Q: What does r2SCAN+D3(BJ) give for MgTl2Te4 (space group R-3m)?
A: The E_form is -0.37 eV atom⁻¹.

Q: What does HSE give for BaCuAlSi2 (space group No. 119) (uniaxial [001] strain of -0.8%)?
A: The near-Fermi-level density of states (DOS, window half-width ≈ 0.2 eV) is 0.149 states/eV per atom, the strain-induced change in total energy is 0.346 meV per atom and the longitudinal stress in uniaxial tension (+) or compression (−) is -0.805 GPa.

Task: estimate the r²SCAN result for GaAl3P2As2 (space group No. 25).
Answer: cell length a 3.943 Å, cell parameter along the b axis 3.944 Å, lattice parameter c 11.13 Å, crystal density 3.478 g/cm³ and mean distance to the closest neighbouring atom 2.406 Å

Task: estimate the HSE result for Sr2Se3 (space group No. 109) (under 3 GPa) (remark: without LO-TO splitting).
Answer: highest-frequency Γ mode without LO–TO splitting 274 cm⁻¹

Q: What does r²SCAN give for CaBO3 (space group No. 1)?
A: The crystal density is 2.760 g/cm³, the mean distance to the closest neighbouring atom is 1.563 Å, the cell length a is 3.528 Å, the cell parameter along the b axis is 4.956 Å, the lattice parameter c is 7.281 Å and the average distance from the Ca site to its first coordination shell is 2.445 Å.

Task: estimate the PBEsol+DMFT result for Al2RuGa3 (space group No. 166).
Answer: calculated energy band gap 0.00 eV

Task: estimate the r²SCAN result for ZrPdNiSi2 (space group No. 119) (remark: without LO-TO splitting).
Answer: highest-frequency Γ mode without LO–TO splitting 515 cm⁻¹

Task: estimate the LDA result for rhombohedral Sb2Te3 (space group No. 166) ([1-100], [11-20] shear strain component = +1.2%).
Answer: strain-induced change in total energy 0.421 meV per atom and shear stress τ 0.368 GPa

Q: What does PET-MAD-S 1.6 (machine-learned potential) give for Hg2CdSTe2 (space group Cm)?
A: The compression modulus is 43 GPa.

Task: estimate the r²SCAN result for CsRb2AgF4 (space group No. 44).
Answer: average electron effective mass 0.67 m_0

Task: estimate the HSE result for InSnSb2 (space group No. 166).
Answer: compression modulus 58 GPa

Task: estimate the PET-MAD-S 1.6 (machine-learned potential) result for YScInN3 (space group No. 156) (remark: without LO-TO splitting).
Answer: highest-frequency Γ mode without LO–TO splitting 611 cm⁻¹

Task: estimate the GGA-PBEsol result for InNiSe2 (space group P-6m2).
Answer: calculated energy band gap 0.00 eV

Task: estimate the r²SCAN result for NiTa7 (space group P4/mmm) (on the lattice of TiTa7).
Answer: softest optical mode frequency at q = 0 (negative if unstable) 89.64 cm⁻¹

Task: estimate the r²SCAN result for Mg2CoZn2In (space group No. 12).
Answer: crystal density 5.893 g/cm³, mean distance to the closest neighbouring atom 2.670 Å, cell length a 8.879 Å, cell parameter along the b axis 5.083 Å, lattice parameter c 5.196 Å and angle β between the conventional lattice vectors a and c 121.9 deg

Q: What does HSE06+D3 give for YClBr2 (space group No. 12)?
A: The cell length a is 7.156 Å, the cell parameter along the b axis is 12.05 Å, the lattice parameter c is 6.941 Å, the crystal density is 3.341 g/cm³, the mean distance to the closest neighbouring atom is 2.717 Å and the angle β between the conventional lattice vectors a and c is 109.2 deg.

Q: What does r²SCAN give for SrB2PtO6 (space group No. 148) ((11-20) in-plane biaxial strain of +3%, no out-of-plane cell relaxation)?
A: The low-frequency dielectric constant is 9.2.

Q: What does MACE-MPA-0 (machine-learned potential) give for ZrSi2 (space group No. 65)?
A: The average volume per atom is 17.0 A^3/atom.
Experimentally, ZrSi2 (Cmcm) has a volume of 16.71 Å³/atom (diffraction).

Q: What does r²SCAN give for Ti2RhAl3 (space group No. 156)?
A: The average volume per atom is 15.9 A^3/atom.

Task: estimate the LDA result for In2TeS (space group No. 31).
Answer: average volume per atom 26.8 A^3/atom

Task: estimate the PET-OMat-S (machine-learned potential) result for MnFePt2Ni4 (space group No. 21).
Answer: transverse sound velocity vt of the polycrystalline aggregate 2.681 km/s and elastic-constant Debye temperature TD 371.5 K

Q: What does HISS give for PtAu (space group No. 59) (remark: doubtful: it includes the strain energy of another functional's geometry)?
A: The energy relative to the CuPt-type phase is 39.35 meV per atom.

Q: What does r²SCAN give for Sc2O2S (space group No. 164)?
A: The E_form is -3.36 eV atom⁻¹.
Experimentally, Sc2O2S (hexagonal, P63/mmc) has a formation enthalpy of -1828 kJ/mol (298 K).

Q: What does GGA-PBEsol give for SrY2O4 (space group No. 227)?
A: The elastic stiffness constant C44 is 56.54 GPa, the Poisson's ratio (Voigt–Reuss–Hill average) is 0.342, the aggregate compressional wave velocity VP is 5.991 km/s, the transverse sound velocity vt of the polycrystalline aggregate is 2.934 km/s and the elastic-constant Debye temperature TD is 386.4 K.
In experiments on SrY2O4 (Pnma), the longitudinal speed of sound is 6.175 km/s (polycrystal, 99% dense, ultrasonic pulse-echo), the transverse speed of sound is 3.479 km/s (polycrystal, 99% dense, ultrasonic pulse-echo) and the Debye temperature is 471 K (ceramic, from elastic constants, ultrasonic pulse-echo).

Q: What does MACE-MPA-0 (machine-learned potential) give for TiPdIn (space group No. 63) (remark: without LO-TO splitting)?
A: The highest-frequency Γ mode without LO–TO splitting is 176 cm⁻¹.

Task: estimate the B3LYP result for BiSb3O8 (space group No. 5) ((001) in-plane biaxial strain of +3%, no out-of-plane cell relaxation).
Answer: calculated energy band gap 3.84 eV

Q: What does HSE give for Cs3Au2I (space group Immm) (-2% uniaxial strain along [001])?
A: The average volume per atom is 54.4 A^3/atom.

Task: estimate the r²SCAN result for FeB-type HfB.
Answer: compression modulus 208 GPa

Q: What does GGA-PBEsol give for CaYZn (space group No. 107)?
A: The elastic-constant Debye temperature TD is 264.0 K.

Task: estimate the GGA-PBEsol result for ZrNb3C4 (space group No. 221).
Answer: λe-ph 0.738 and electronic mean free path ℓ at room temperature 4.539 nm

Q: What does r²SCAN give for Ni3PtN (space group Pm-3m)?
A: The near-Fermi-level density of states (DOS, window half-width ≈ 0.4 eV) is 1.243 states/eV per atom.

Q: What does HSE give for MgCN2 (space group No. 166) (+2.25% isotropic strain within the (0001) plane)?
A: The calculated smallest valence-to-conduction band gap at the same k-point is 5.710 eV, the strain-induced change in total energy is 5.558 meV per atom and the average in-plane normal stress (+ tensile, − compressive) is 3.732 GPa.